Simulation summary

## Zr2CN (P4/mmm, tetragonal)
DFT-r2SCAN results
volume: 12.6 Å³/atom

## Rb2Sn2O3 (R-3m, rhombohedral)
r2SCAN+rVV10 results
volume: 22.6 Å³/atom
experimental value: volume = 23.07 Å³/atom (diffraction)